* zircon-type O₄PSc: r2SCAN meta-GGA (remark: without LO-TO splitting) top zone-centre optical mode 1081 cm^-1
* orthorhombic BNi₃ (space group Pnma): RPBE a 5.226 Å, cell length b 6.695 Å, c lattice constant 4.431 Å; vs expt.: a = 5.222, b = 6.617, c = 4.392 Å (293 K, diffraction, on the paper's own axes)
* L12 Rh₃Ta (space group Pm-3m): revTPSS magnetic moment per atom 0.00 Bohr magnetons per atom
* monoclinic CdNa₂S₄Sn (space group C2): HSEsol calculated energy band gap 3.00 eV
* alpha-AgGaO₂: PBE0 formation energy from the elements -1.30 eV atom⁻¹
* zincblende CdSe (space group F-43m): BEEF-vdW effective isotropic shear modulus μ 13.8 GPa, orientation-averaged Young's modulus 37.2 GPa, isotropic Poisson's ratio 0.350, stiffness matrix element C11 52.0 GPa, stiffness matrix element C12 35.9 GPa, stiffness matrix element C13 35.9 GPa; vs expt.: CdSe (F-43m): Young's modulus 53 GPa (film, on GaSb (211)B substrate, nanoindentation); CdSe (P63mc): shear modulus 15.3 GPa, Poisson's ratio 0.37
* spinel Cr₂S₄Zn (space group Fd-3m): r2SCAN0 a 10.004 Å; vs expt.: a = 9.94 Å (H1_1 (spinel type), diffraction)
* cubic Br₆Cs₂Sn: HSE06, corrected for spin-orbit coupling formation energy from the elements -1.37 eV atom⁻¹
* perovskite CoHoO₃: PBE+U atomic volume 10.4 Å3/atom; vs expt.: volume 10.27 Å³/atom (diffraction)
* triclinic MoO₄Zn (space group P-1): r2SCANh formation energy from the elements -1.97 eV atom⁻¹; vs expt.: formation enthalpy -1139.7 kJ/mol, or -1.9687 eV/atom
* orthorhombic Ba₂InTe₅Y (space group Cmc2₁): r2SCAN+D4 a 4.552 Å, cell length b 20.326 Å, c lattice constant 14.245 Å; vs expt.: a = 4.514, b = 20.087, c = 14.093 Å (153 K, diffraction, on the paper's own axes)
* Magnéli phase V5O9 (space group P-1): BLYP formation energy from the elements -2.48 eV atom⁻¹; vs expt.: formation enthalpy -3380.4 kJ/mol (298 K)
* C15 GdFe2 (space group Fd-3m): revPBE μ_spin(Gd) 7.37 μ_B, μ_spin(Fe) 2.29 μ_B
* hexagonal AlN₃Ti₄ (space group P6₃/mmc): HSE06 hybrid DFT atomic volume 11.1 Å3/atom; vs expt.: volume 11.33 Å³/atom (diffraction)
* delafossite CuFeO₂: revPBE (remark: the highest of several in any direction) zone-centre longitudinal optic mode frequency 587 cm^-1
* orthorhombic PdS₂ (space group Pbca): revPBE+D3 formation energy from the elements -0.31 eV atom⁻¹; vs expt.: formation enthalpy -78.21 kJ/mol (298 K, experimental value quoted from the compilation of Kubaschewski et al.)
* tetragonal As₂BaMn₂ (space group I4/mmm): HSE06 hybrid DFT (remark: in its own antiferromagnetic order) magnetic moment per atom 0.00 Bohr magnetons per atom
* rocksalt CHf: r2SCAN+D4 B_0 248 GPa; vs expt.: bulk modulus 242 GPa (room-temperature experiment of Brown et al. 1966)
* tetragonal Ge₂Na₂Se₆Zn (space group I4/mcm): HSEsol atomic volume 25.6 Å3/atom; vs expt.: volume 25.62 Å³/atom (293 K, diffraction)
* spinel Co₂O₄Zn: r2SCAN+D4 (remark: the highest of several) zone-centre longitudinal optic mode frequency 705 cm^-1
* chalcopyrite AlCuSe₂ (space group I-42d): vdW-DF3-opt2 formation energy from the elements -0.63 eV atom⁻¹
* AgBiBr₆Cs₂ double perovskite: PET-MAD, harmonic, on a structure that the potential relaxed and DFT didn't (remark: without LO-TO splitting) top zone-centre optical mode 174 cm^-1; vs expt.: highest zone-centre phonon 177.3 cm⁻¹ (single crystal, multi-wavelength Raman spectroscopy)
* pyrochlore Nd₂O₇Zr₂: PBE0 (remark: 4f levels left out) calculated direct band gap 5.98 eV
* monoclinic ClNbO₈Pb₂Se₂ (space group P2₁): PBE0 atomic volume 17.2 Å3/atom; vs expt.: volume 16.40 Å³/atom (293 K, diffraction)